Computed values

Task: estimate the r2SCAN+U result for FeVO3 in R3c.
Answer: largest atomic magnetic moment 3.86 μB, saturation magnetisation μ_0M_s 0.00 T and min(E_non-FM) − EFM -165 meV per magnetic atom
Experiment gives FeVO3 (phase not stated) a saturation moment per atom of 0.03 μB (4.2 K, at 11 kG, weak net moment, vibrating coil magnetometer).

Task: estimate the DFT (r2SCAN) result for the La-Th-Pu-Am compound La5Th8PuAm in P3m1, No. 156.
Answer: largest atomic magnetic moment 7.11 μB, saturation magnetisation μ_0M_s 0.00 T, absolute spin polarisation at the Fermi level 0.00 % and min(E_non-FM) − EFM -5 meV per magnetic atom

Q: What does r2SCAN+rVV10 give for the lanthanum cobalt arsenide LaCo2As3 in Pmmn, No. 59 (remark: the magnetic order is undecided)?
A: The largest atomic magnetic moment is 0.97 μB, the saturation magnetisation μ_0M_s is 0.09 T, the absolute spin polarisation at the Fermi level is 7 % and the min(E_non-FM) − EFM is 1 meV per magnetic atom.

Q: What does r2SCAN+U give for the copper ruthenium tantalum oxide Cu3Ru2Ta2O12 in Pn-3, No. 201 (remark: the magnetic order is undecided)?
A: The largest atomic magnetic moment is 0.99 μB, the saturation magnetisation μ_0M_s is 0.06 T, the absolute spin polarisation at the Fermi level is 100 % and the min(E_non-FM) − EFM is -68 meV per magnetic atom.

Task: estimate the DFT (r2SCAN) result for the yttrium germanide Y7Ge in Fm-3m, No. 225.
Answer: largest atomic magnetic moment 0.10 μB, saturation magnetisation μ_0M_s 0.04 T and absolute spin polarisation at the Fermi level 55 %

Q: What does DFT (r2SCAN) give for the titanium manganese aluminum hydride Ti4Mn4AlH2 in Cmcm, No. 63 (remark: the magnetic order is undecided)?
A: The largest atomic magnetic moment is 3.20 μB, the saturation magnetisation μ_0M_s is 0.60 T and the absolute spin polarisation at the Fermi level is 28 %.

Q: What does r2SCAN+U give for Ni2O4Si in Pmma, No. 51?
A: The largest atomic magnetic moment is 1.68 μB, the saturation magnetisation μ_0M_s is 0.00 T and the min(E_non-FM) − EFM is -31 meV per magnetic atom.
Measurements on Ni2O4Si (Pnma) find an ordered moment of 2.08 μB (for Ni, the larger of two sites' moments, at 2 K, by neutron diffraction, on a powder).

Task: estimate the r2SCAN+rVV10 result for the potassium manganese telluride K2MnTe2 in Ibam, No. 72.
Answer: largest atomic magnetic moment 4.28 μB, saturation magnetisation μ_0M_s 0.00 T and min(E_non-FM) − EFM -132 meV per magnetic atom

Q: What does r2SCAN+U give for Cu4FeGaO11Rh4 in P3m1, No. 156 (remark: the magnetic order is undecided)?
A: The largest atomic magnetic moment is 3.62 μB and the saturation magnetisation μ_0M_s is 0.00 T.

Q: What does r2SCANh give for the calcium vanadium oxide CaVO2 in R-3m, No. 166?
A: The largest atomic magnetic moment is 2.20 μB, the saturation magnetisation μ_0M_s is 0.00 T and the min(E_non-FM) − EFM is -138 meV per magnetic atom.

Task: estimate the r2SCAN+rVV10 result for the vanadium selenide V3Se5 in C2/m, No. 12.
Answer: largest atomic magnetic moment 1.98 μB, saturation magnetisation μ_0M_s 0.36 T, absolute spin polarisation at the Fermi level 100 % and min(E_non-FM) − EFM 18 meV per magnetic atom

Task: estimate the DFT (r2SCAN) result for the Co-Ni-Ga compound CoNi6Ga in P4/mmm, No. 123.
Answer: largest atomic magnetic moment 2.20 μB, saturation magnetisation μ_0M_s 0.74 T, absolute spin polarisation at the Fermi level 77 % and min(E_non-FM) − EFM 24 meV per magnetic atom

Q: What does DFT (r2SCAN) give for WFe2Be in Fm-3m (remark: the magnetic order is undecided)?
A: The largest atomic magnetic moment is 2.02 μB, the saturation magnetisation μ_0M_s is 0.00 T, the absolute spin polarisation at the Fermi level is 0.00 % and the min(E_non-FM) − EFM is -3 meV per magnetic atom.

Task: estimate the DFT (r2SCAN) result for the potassium iron telluride K4FeTe3 in C2/c, No. 15 (remark: the magnetic order is undecided).
Answer: largest atomic magnetic moment 3.38 μB, saturation magnetisation μ_0M_s 0.03 T and min(E_non-FM) − EFM -3 meV per magnetic atom

Q: What does DFT (r2SCAN) give for Ba3Mo2As4 in P-1 (remark: the magnetic order is undecided)?
A: The largest atomic magnetic moment is 0.04 μB, the saturation magnetisation μ_0M_s is 0.01 T and the absolute spin polarisation at the Fermi level is 9 %.

Task: estimate the DFT (r2SCAN) result for the scandium zirconium nitride Sc4ZrN2 in P63/mmc, No. 194 (remark: the magnetic order is undecided).
Answer: largest atomic magnetic moment 0.34 μB, saturation magnetisation μ_0M_s 0.08 T, absolute spin polarisation at the Fermi level 14 % and min(E_non-FM) − EFM 0.0 meV per magnetic atom

Task: estimate the r2SCAN+U result for Na2FeIrO6 in P21/c.
Answer: largest atomic magnetic moment 3.92 μB, saturation magnetisation μ_0M_s 0.32 T, absolute spin polarisation at the Fermi level 100 % and min(E_non-FM) − EFM 5 meV per magnetic atom

Task: estimate the r2SCAN+U result for Fe3CrO6 in Cm.
Answer: largest atomic magnetic moment 3.90 μB, saturation magnetisation μ_0M_s 0.21 T and min(E_non-FM) − EFM -190 meV per magnetic atom

Q: What does optB88-vdW give for the barium titanium telluride BaTi2Te4 in P2/m, No. 10 (remark: the magnetic order is undecided)?
A: The largest atomic magnetic moment is 0.81 μB, the saturation magnetisation μ_0M_s is 0.09 T, the absolute spin polarisation at the Fermi level is 60 % and the min(E_non-FM) − EFM is 0.0 meV per magnetic atom.

Q: What does DFT (r2SCAN) give for the Fe-Al compound Fe3Al in Pm-3m, No. 221?
A: The largest atomic magnetic moment is 2.78 μB, the saturation magnetisation μ_0M_s is 1.80 T, the absolute spin polarisation at the Fermi level is 59 % and the min(E_non-FM) − EFM is 77 meV per magnetic atom.
Experimentally, Fe3Al (Fm-3m) has an ordered moment of 1.46 μB (for Fe, Fe II site, average) and a saturation magnetisation of 1.4 T.

Q: What does r2SCAN+U give for the manganese iron fluoride MnFeF6 in C2/c, No. 15?
A: The largest atomic magnetic moment is 4.07 μB and the min(E_non-FM) − EFM is -52.3 meV per magnetic atom.

Task: estimate the DFT-PBEsol result for FePd2Ge3 in Pnma.
Answer: largest atomic magnetic moment 1.21 μB, saturation magnetisation μ_0M_s 0.00 T, absolute spin polarisation at the Fermi level 0.00 % and min(E_non-FM) − EFM -11 meV per magnetic atom

Q: What does r2SCAN+rVV10 give for the cobalt aluminum sulfide Co2Al2S5 in Pc, No. 7?
A: The largest atomic magnetic moment is 2.23 μB, the saturation magnetisation μ_0M_s is 0.00 T and the min(E_non-FM) − EFM is -173 meV per magnetic atom.

Q: What does r2SCAN+U give for Cu3MgO12Si4 in P21/m, No. 11?
A: The largest atomic magnetic moment is 0.74 μB, the saturation magnetisation μ_0M_s is 0.00 T and the min(E_non-FM) − EFM is -1.3 meV per magnetic atom.

Q: What does DFT (r2SCAN) give for the lutetium iron carbide LuFeC in P42/mmc, No. 131?
A: The largest atomic magnetic moment is 1.84 μB, the saturation magnetisation μ_0M_s is 0.00 T, the absolute spin polarisation at the Fermi level is 0.00 % and the min(E_non-FM) − EFM is -190 meV per magnetic atom.

Task: estimate the DFT (r2SCAN) result for the radium osmium oxide RaOs2O6 in P-31m, No. 162 (remark: the magnetic order is undecided).
Answer: largest atomic magnetic moment 1.16 μB and saturation magnetisation μ_0M_s 0.00 T

Q: What does DFT (r2SCAN) give for the cobalt palladium germanide CoPdGe in Cmcm, No. 63?
A: The largest atomic magnetic moment is 1.64 μB, the saturation magnetisation μ_0M_s is 0.00 T, the absolute spin polarisation at the Fermi level is 0.00 % and the min(E_non-FM) − EFM is -59.9 meV per magnetic atom.

Task: estimate the hybrid DFT (HSE06) result for the ruthenium vanadium oxide RuV2O5 in P-1, No. 2.
Answer: largest atomic magnetic moment 1.13 μB, saturation magnetisation μ_0M_s 0.29 T and min(E_non-FM) − EFM 2 meV per magnetic atom

Task: estimate the DFT (r2SCAN) result for the Lu-Mo-Fe compound Lu2MoFe3 in R-3m, No. 166.
Answer: largest atomic magnetic moment 2.48 μB, saturation magnetisation μ_0M_s 0.00 T, absolute spin polarisation at the Fermi level 0.00 % and min(E_non-FM) − EFM -125 meV per magnetic atom

Task: estimate the r2SCAN+U result for the copper palladium oxide CuPdO2 in I41/amd, No. 141.
Answer: largest atomic magnetic moment 0.60 μB, saturation magnetisation μ_0M_s 0.00 T and min(E_non-FM) − EFM -14 meV per magnetic atom

Task: estimate the r2SCAN+U result for NiOs2O6 in P42/mnm (remark: the magnetic order is undecided).
Answer: largest atomic magnetic moment 1.67 μB, saturation magnetisation μ_0M_s 0.00 T and min(E_non-FM) − EFM -43.2 meV per magnetic atom

Task: estimate the DFT (r2SCAN) result for Na2Cu3O4 in Pnma (remark: the magnetic order is undecided).
Answer: largest atomic magnetic moment 0.54 μB, saturation magnetisation μ_0M_s 0.11 T, absolute spin polarisation at the Fermi level 71 % and min(E_non-FM) − EFM 1 meV per magnetic atom